| compound | symmetry | system | method | result | experimental value |
|---|---|---|---|---|---|
| IrFeSrAs₂ | I4̄m2 | - | r2SCAN | largest on-site spin moment (sphere-integrated) 2.85 μ_B | - |
| ScHf2Ti3N6 | C2/m | - | r2SCAN | volume per atom 10.5 Å³ per atom | - |
| chromium metaphosphate | P6̄c2 | - | r²SCAN+U | volume per atom 13.6 Å³ per atom | CrP3O9 (Cc): volume = 11.93 Å³/atom (diffraction) |
| LiNa₃K₂I₆ | C2/m | - | r²SCAN+rVV10 | average partial charge on potassium by Bader partitioning 0.81 e; average partial charge on sodium by Bader partitioning 0.87 e; average partial charge on lithium by Bader partitioning 0.93 e; average partial charge on iodine by Bader partitioning -0.86 e | - |
| Al₃Pu | R3̄m | - | r2SCAN | (ρλ)_max (worst transport axis) 50.1 ×10⁻¹⁶ Ω m² | - |
| Mn₄TaMg | F4̄3m | - | r2SCAN | 5d orbital population per Ta atom (occupied states) 4.3; normalized first moment of the occupied Ta 5d projected density of states about EF -2.07 eV; 3d orbital population per Mn atom (occupied states) 5.9; normalized first moment of the occupied Mn 3d projected density of states about EF -2.34 eV | - |
| Co₃Pu₄Ce | P4/mbm | - | r2SCAN | average Bader volume of Ce 20.2 Å^3; average Bader volume of Pu 21.9 Å^3; average Bader volume of Co 18.0 Å^3 | - |
| BaSr2As2 | P-3m1 | - | r²SCAN+rVV10 | Ba-site Vzz 1.96 ×10²¹ V/m²; electric field gradient asymmetry η at the barium nucleus 0.00; magnitude of e²qQ/h at the Ba site 11.2 MHz; highest-frequency Ba NQR line 5.59 MHz; Sr-site Vzz 3.65 ×10²¹ V/m²; electric field gradient asymmetry η at the strontium nucleus 0.00 | - |
| AuPdMn | Cm | - | r2SCAN | logarithmic derivative of the magnetic moment with respect to volume 0.36; bulk modulus of elasticity 141 GPa | - |
| AlTmGe | Cmcm | - | r2SCAN | CIELAB lightness 78; CIE a* 4; CIELAB b* (+ yellow, − blue) -1; colour coordinate C* (CIELAB) 4 | - |
| C17H14Cu2I2NP | P-1 | - | r²SCAN+rVV10 | second-order elastic constant C45 0.8 GPa; second-order elastic constant C46 -0.2 GPa; second-order elastic constant C56 -0.1 GPa | - |
| MnSrB₂O₅ | Pbca | - | r²SCAN+U | average partial charge on strontium by Bader partitioning 1.66 e; average partial charge on manganese by Bader partitioning 1.57 e; average partial charge on boron by Bader partitioning 2.41 e; average partial charge on oxygen by Bader partitioning -1.61 e | - |
| La2RhPt3As4 | P-4m2 | - | r2SCAN | minimum Pt–As interatomic distance 2.49 angstrom; minimum Rh–As interatomic distance 2.56 angstrom; minimum La–Rh interatomic distance 3.31 angstrom | - |
| Ag₂MgLa₂ | P4/mbm | - | r2SCAN | ΔEf -0.26 eV per atom | - |
| C₄H₅F₂NO₂ | P2₁/c | - | r²SCAN+rVV10 | m*h,b 4.3 m0; hole effective mass along the c axis 31 m0 | - |
| ZnMn₄C₂P | P6̄m2 | - | r2SCAN | ΔEf -0.14 eV per atom | - |
| UTlCl₄ | C2/c | - | r²SCAN+U | U spin moment magnitude (with SOC) 2.51 μ_B; net spin moment with SOC 2.91 μB per formula unit | - |
| CdN₂H₆S | C2/c | - | r²SCAN+rVV10 shifted to the HSE06 gap | threshold energy for direct absorption of 1 per micrometer 3.64 eV; calculated offset of the absorption onset above the band gap 0.74 eV; threshold energy for direct absorption of 10 per micrometer 4.25 eV; α_dir(589 nm) 0.00 per μm; ideal solar cell efficiency for a 0.5 μm thick absorber with direct absorption only 0.6 % | - |
| Sn₃CoY | I4mm | - | r2SCAN | minimum Co–Sn interatomic distance 2.40 angstrom; minimum Y–Sn interatomic distance 3.30 angstrom | - |
| C₁₃H₈Cu₂N₂O₅ | C2/c | - | r²SCAN+rVV10 | average partial charge on nitrogen by Bader partitioning -1.33 e; average partial charge on hydrogen by Bader partitioning 0.11 e; average partial charge on copper by Bader partitioning 0.82 e; average partial charge on carbon by Bader partitioning 0.49 e; average partial charge on oxygen by Bader partitioning -1.23 e | - |
| ordered InGa₀.₅Al₀.₅S₃ | C2/c | - | r2SCAN | K/G 1.84; vl 4.02 km s⁻¹; sound velocity vT (shear mode) 2.26 km s⁻¹; average acoustic velocity 2.51 km s⁻¹; Debye characteristic temperature 263 K; minimum lattice contribution to the thermal conductivity 0.59 W m-1 K-1 | - |
| Sn₂Ga₂Sr₂Ba | Immm | Mössbauer signal from 119Sn nuclei | r2SCAN | chemical isomer shift of tin relative to SnO₂ or CaSnO₃ 1.88 mm/s; ΔEQ(Sn) 0.90 mm/s; Sn-site Vzz 9.38 ×10²¹ V/m²; electric field gradient asymmetry η at the tin nucleus 0.99 | - |
| RuV₂N | R3m | - | r2SCAN | real part of the dielectric constant at a wavelength of 633 nm -7.6; optical dielectric constant (imaginary part, 633 nm) 53 | - |
| In₂NiY₆ | P6̄2m | - | r2SCAN | second-order elastic constant C11 89.9 GPa; second-order elastic constant C12 43.3 GPa; second-order elastic constant C13 39.4 GPa; second-order elastic constant C33 90.1 GPa; second-order elastic constant C44 38.0 GPa | - |